Simulation summary

copper (Fm-3m) by r2SCAN → cell volume per atom 11.4 Å³ per atom [observed: volume = 11.81 Å³/atom (diffraction)]
Ge7Sn (P3m1) by PET-OMat-S (machine-learned potential) → formation energy from the elements 0.03 eV/atom
In2Ga3Al3N8 (Pm), biaxially strained by -3% in the (001) plane by HSE06@PBE → calculated E_g (direct) 2.063 eV
TaNb4N5 (P-6m2), biaxially strained by -2.4% in the (11-20) plane by MACE-MPA-0 (machine-learned potential) → strain energy 31.59 meV per atom, ⟨σ_∥⟩ (tension positive) -19.79 GPa
Ga3Al2Sb5 (R3m) by HSEsol → calculated E_g (direct) 1.048 eV [observed: Al0.4Ga0.6Sb (alloy, F-43m): band gap = 1.16 eV (300 K, cast ingot, p-type 8.6e17 to 2.8e18 cm-3, optical)]
LiAuSb (P4/nmm) by MACE-MPA-0 (machine-learned potential) → cell volume per atom 23.1 Å³ per atom
Bi2Te2Se, sheet, -0.75% biaxial strain in its plane by HSE06@PBE → calculated E_g (direct) 1.678 eV
HfWMo2N4 (C2/m) by r2SCAN → minimum distance from W to its nearest neighbors 2.186 Å, longest W–neighbour distance in the first coordination sphere 2.233 Å
NbNiAl2 (I-4m2) by MACE-MPA-0 (machine-learned potential) → cell volume per atom 14.9 Å³ per atom
MgAl2SnO6 (R32) by MACE-MPA-0 (machine-learned potential) (remark: without LO-TO splitting) → highest-frequency Γ mode without LO–TO splitting 705 cm^-1
CoNi2B3 (C2/m) by PET-OMat-S (machine-learned potential) → lowest Γ-point phonon frequency excluding acoustic modes (imaginary reported as negative) 135.9 cm^-1
Zr3VO8 (Pm-3m) by PBEsol → unit cell dimension a 4.985 Å, crystallographic density D_x 6.065 g cm⁻³, mean distance to the closest neighbouring atom 2.126 Å